{"formula": "In2PAs(11-20)", "sg": "P3m1, #156", "case": "4.2 Å thick", "xc": "revPBE", "electron affinity [eV]": 3.26}
{"formula": "magnesium aluminate spinel", "sg": "Fd-3m, #227", "measured": "volume 9.45 Å³/atom (diffraction)", "xc": "RPBE", "volume [Å³/atom]": 9.9}